First-principles data

Zr3As2, (001)-oriented film, about 10 Å thick, with Hf for the outermost Zr by r²SCAN -> work function Φ 4.05 eV
SnTaNbO6 in Cm, no. 8, point defect V(O)^{0} (site 6 of 6), 27-atom cell, from the pure elements by r²SCAN -> E_f 5.18 eV
dititanium trisulfide in R-3, no. 148, point defect Cl(S), 1 in 18 by r²SCAN -> ΔE_sub 0.05 eV
BaAu2AgGa (100) surface in I-4m2, no. 119, 8.9 Å film by PBEsol -> work function Φ 3.57 eV
MgAu3Cu in C2/c, no. 15, point defect Sn(Mg), 1 in 6 by r²SCAN -> mean density of states in a window of roughly ±0.4 eV centred on EF 0.273 states/eV per atom
Sc2AlIn3N6 in P31m, no. 157 by PET-MAD-S 1.6 (machine-learned potential) -> bulk elastic modulus 149 GPa
InAuZrTe3 in P2_1/m, no. 11 by PBEsol -> Hill-averaged shear modulus GH 16.86 GPa, polycrystalline Young's modulus (Hill) 43.46 GPa, VRH Poisson's ratio 0.289, longitudinal sound velocity vl (polycrystalline) 2.683 km/s, shear sound speed (polycrystalline) 1.462 km/s, Debye temperature from elastic constants 160.7 K
K2LiGaAs2 in Cmce, Cd substituting for Ga, 1 in 4 by r²SCAN -> cell length a 12.54 Å, lattice parameter b 15.46 Å, unit-cell parameter c 6.242 Å, average distance from the impurity site to the 4 nearest atoms 2.726 Å, ΔV/V (per-atom volumes) 1.863 %
Co3Cu4 in Imm2, no. 44 by r²SCAN -> calculated energy gap 0.00 eV
Hf3TiS3Se5 in Pm, no. 6, nanosheet, 1 layer by HISS -> calculated Eg^dir 1.371 eV, hole effective mass mh* harmonically averaged over directions 0.205 m₀
hafnium germanate in P-42_1m, no. 113, point defect Sb(Ge), 1 in 4 by WC (remark: doubtful: it includes the strain energy of another functional's geometry) -> ΔE_sub 1.76 eV
SnSi5C2Ge4 in P3m1, no. 156, point defect V(Ge)^{0} (site 3 of 4), 36-atom cell by AM05 -> mean density of states in a window of roughly ±0.4 eV centred on EF 0.190 states/eV per atom
Rh7Al in Fm-3m, no. 225, point defect V(Rh)^{0} (next to 2 Al and 10 Rh), 32-atom cell, Al-rich by LAK (remark: doubtful: it includes the strain energy of another functional's geometry) -> E_f 1.14 eV
BaSr2CaO4 in P4/mmm, no. 123 by LDA -> effective mass of electrons 0.51 m₀
Ga2Te5 in C2/m, sheet, 1 layer by HSE06+D3 -> calculated energy gap 1.53 eV; vs measured: Ga2Te5 (I4/m): smallest direct gap 1.36 eV (film, optical absorption corrected for scattering)
Pb2Cd2S3Te (010) surface in Cm, no. 8, 6.1 Å film by HSE06 (remark: doubtful: the cells may differ in a second way, such as a distortion that only some of them made, so their differences needn't come from the stated change) -> surface energy 0.26 J m-2
KBrF6 in R-3m, Cs substituting for K, 1 in 8 by DD-RSH-CAM -> calculated largest gap near EF 8.062 eV, calculated ε(lowest unoccupied) − ε(highest occupied) 8.062 eV
PtPd2Au in C2/m, (11-20) surface, 8.3 Å film by vdW-DF2 (remark: doubtful: it includes the strain energy of another functional's geometry) -> surface energy 1.12 J m-2
CaHfBr6 in Pmma, no. 51 by rVV10 -> Hill-averaged shear modulus GH 11.49 GPa, polycrystalline Young's modulus (Hill) 30.22 GPa, Γ-point frequency of the computational cell's topmost phonon branch 231.1 cm⁻¹, VRH Poisson's ratio 0.316
Zn3SSe2 in Cm, no. 8, point defect Sb(Se) (site 1 of 4), 1 in 12 by EV93 -> calculated largest gap near EF 1.539 eV, calculated ε(lowest unoccupied) − ε(highest occupied) 0.000 eV
L10 VIr by r2SCAN+D3(BJ)-ATM -> mean density of states in a window of roughly ±0.4 eV centred on EF 1.010 states/eV per atom
Bi2Te2Se (010) surface in P2_1/m, no. 11, 4.3 Å film by LDA (remark: doubtful: it includes the strain energy of another functional's geometry) -> surface energy 0.34 J m-2
MgMnCu2S4 in I-42m, no. 121 by PBEsol -> total magnetic moment per atom 0.38 μB/atom
Ti2Pt3Zn2 (0001) surface in R-3m, no. 166, 19.9 Å film by r²SCAN -> surface energy 0.95 J m-2